Computed values

Q: What does HSEsol give for PbLa7GaAl7O24 in P1?
A: The theoretical band gap with spin-orbit coupling is 1.79 eV, the density is 7.05 g/cm³ and the energy above competing phases is 34 meV/atom.

Task: estimate the r²SCAN result for Ce3Nb2Si3 in P63/mcm.
Answer: formation energy -0.49 eV per atom

Task: estimate the r2SCAN+rVV10 result for Lu2S3 in Fddd.
Answer: net magnetic moment 0.00 μB per atom

Task: estimate the HSE06+D3 result for CsCd4Al5Te12 in P1.
Answer: volume 32.0 Å³ per atom

Q: What does r²SCAN give for the (101) face of ZrWMo in Imma?
A: The surface energy is 3.14 J/m².

Task: estimate the r2SCAN+rVV10 result for HgPd2Te6 in R-3.
Answer: shear modulus 24 GPa and Young's modulus 63 GPa

Q: What does LDA give for Y23Ir20 in P-3m1?
A: The volume is 20.0 Å³ per atom.

When SrSi (Cmcm) is measured, the volume is 27.64 Å³/atom (diffraction).
Q: What does r²SCAN give for SrSi (strontium monosilicide) in P212121?
A: The volume is 27.5 Å³ per atom.

Q: What does r²SCAN give for the (10-12) surface of WAlC2 in P63/mmc?
A: The surface energy is 1.47 J/m².

Q: What does r2SCAN+rVV10 give for beta-gold monoselenide?
A: The net magnetic moment is 0.00 μB per atom.

Task: estimate the r²SCAN result for CsRh6Al4As2 in P4/mmm.
Answer: formation energy -0.92 eV per atom

Task: estimate the r2SCANh result for HoGaO3 in P63cm.
Answer: volume 12.0 Å³ per atom

Task: estimate the r²SCAN result for a neutral O vacancy in Mn3O(SeO3)3 in C2/m.
Answer: change of the net moment by a vacancy 0.86 μB

In experiments on Al2O3 (phase not stated), the mean surface energy is 0.905 J/m² (polycrystal).
Task: estimate the r²SCAN result for the (12-32) face of Al2O3 (alumina) in R-3.
Answer: surface energy 1.70 J/m²

Task: estimate the r²SCAN result for MgIn2O4 (magnesium indium oxide) in P4122.
Answer: volume 12.5 Å³ per atom

Task: estimate the r²SCAN result for ZnWN2 in R3m.
Answer: volume 10.5 Å³ per atom